Computed values

r2SCAN meta-GGA run on monoclinic VLiF6 [C2/m, No. 12] finished: static dielectric constant = 7.3
r2SCAN meta-GGA run on orthorhombic lanthanum tantalate, -2.4% isotropic strain within the (010) plane finished: static dielectric constant = 42.3 [measured: unstrained LaTaO4 (monoclinic P21/c): static permittivity 21.2 (ceramic, 300 K, infrared reflectivity fit)]
r2SCAN meta-GGA run on spinel CdGa2O4 [Fd-3m] finished: static dielectric constant = 11.0
r2SCAN meta-GGA run on Sc4In3N7 [R3m], -4.5% uniaxial strain along [0001] finished: static dielectric constant = 37.0
DFT (PBEsol) run on monoclinic NaK2RbCl4 [P2/m, No. 10] finished: static dielectric constant = 7.6
DFT (PBEsol) run on YSeF [C2/m] finished: static dielectric constant = 16.6
r2SCAN meta-GGA run on orthorhombic ZnCa2AsSb [Cmc21, No. 36] (remark: doubtful) finished: static dielectric constant = 17.3
r2SCAN meta-GGA run on chalcopyrite silver aluminum selenide finished: static dielectric constant = 8.4
r2SCAN+D3(BJ)-ATM run on double perovskite AlLiK2H6, +1.6% isotropic strain within the (001) plane finished: static dielectric constant = 9.0
DFT (PBEsol) run on Na3Sr3AsSb2 [P-62m], at 6 GPa (remark: doubtful) finished: static dielectric constant = 14.6
r2SCAN+D3(BJ)-ATM run on NaCuSe [Cmcm], at 2 GPa finished: static dielectric constant = 9.7
r2SCAN meta-GGA run on monoclinic BiLaO2Se [P21/m, No. 11], ε_[001] = -1.5%, uniaxial finished: static dielectric constant = 27.6
r2SCAN meta-GGA run on tetragonal Zn2K3F7 [I4/mmm, No. 139], +1.6% isotropic strain within the (100) plane finished: static dielectric constant = 7.9
r2SCAN+D3(BJ) run on YAlO3 [Pnma], -1.2% uniaxial strain along [100] finished: static dielectric constant = 16.5 [measured: unstrained YAlO3 (Pnma): static permittivity 15.7 (at microwave frequency)]
r2SCAN meta-GGA run on zinc-blende cadmium sulfide [F-43m, No. 216], +2.25% [001]/[110] shear strain finished: static dielectric constant = 9.1 [measured: unstrained CdS (wurtzite, P63mc): static permittivity 9.12 (one of two listed values)]
r2SCAN+D3(BJ) run on rhombohedral Y2OH4 [R-3m, No. 166] finished: static dielectric constant = 18.9
r2SCAN meta-GGA run on α-Ga2O3 [R-3c], +4.5% uniaxial strain along [1-100] finished: static dielectric constant = 15.7 [measured: Ga2O3 (alpha, corundum, R-3c): static permittivity 18.01 (film, along c, 300 K, infrared ellipsometry with LST relation)]
DFT (PBEsol) run on rhombohedral Zn4CdSSe4 [R3m, No. 160] (remark: doubtful) finished: static dielectric constant = 10.5
r2SCAN meta-GGA run on 3R-copper gallium oxide, ε_[0001] = +0.8%, uniaxial finished: static dielectric constant = 9.9
r2SCAN meta-GGA run on tetragonal ZnLiCsSe2 [I-4m2, No. 119], lattice parameters set to CsLiZnS2 values finished: static dielectric constant = 8.0
r2SCAN meta-GGA run on monoclinic NaK2H2F [Cm, No. 8] finished: static dielectric constant = 20.0
DFT (PBEsol) run on cubic strontium hexafluorozirconate (SrZrF6) [Fm-3m, No. 225] finished: static dielectric constant = 5.4
r2SCAN+D3(BJ) run on tetragonal Zn3BeO4 [I-42m, No. 121] finished: static dielectric constant = 8.5
r2SCAN+D3(BJ) run on BeO [P42/mnm], +1.5% uniaxial strain along [100] finished: static dielectric constant = 6.8 [measured: unstrained BeO (P63mc): static permittivity 6.7 (at 10 GHz)]
DFT (PBEsol) run on monoclinic K4RbF5 [C2/m, No. 12] finished: static dielectric constant = 6.5
DFT (PBEsol) run on rhombohedral barium stannate (BaSnO3) [R-3, No. 148] finished: static dielectric constant = 13.4 [measured: BaSnO3 (Pm-3m): static permittivity 18 (298 K, at 2.5 MHz)]
DFT (PBEsol) run on orthorhombic InScY2N4 [Cmmm, No. 65], pressurized to 2 GPa (remark: doubtful) finished: static dielectric constant = 84.0
DFT (PBEsol) run on monoclinic HfMgF6 [C2/m, No. 12], lattice parameters set to MgTiF6 values finished: static dielectric constant = 5.8
SOGGA run on orthorhombic cesium nitrate (CsNO3) [Pmmn, No. 59] finished: static dielectric constant = 6.6 [measured: CsNO3 (P31): static permittivity 9.4 (in the basal plane, 298 K, at 0.5 MHz)]
DFT (PBEsol) run on ilmenite-type sodium niobate finished: static dielectric constant = 14.5 [measured: NaNbO3 (Pbcm): static permittivity 209 (approximate value)]
r2SCAN meta-GGA run on Zn6TiO8 [Fm-3m], -1.5% uniaxial strain along [111] finished: static dielectric constant = 24.9
DFT (PBEsol) run on HfSiC2 [P63mc] (remark: doubtful) finished: static dielectric constant = 18.8